[DFT (PBEsol)] F6 Ra1 Rb1 [#200] (remark: without LO-TO splitting): highest phonon wavenumber at q = 0 (without LO–TO splitting) = 330 1/cm
[SevenNet-l3i5+D3(BJ) (machine-learned potential)] orthorhombic SiS2 [Ibam], -1.5% uniaxial strain along [010]: volume per atom = 23 Å³ per atom [measured: unstrained SiS2 (Ibam): volume = 24.65 Å³/atom (diffraction)]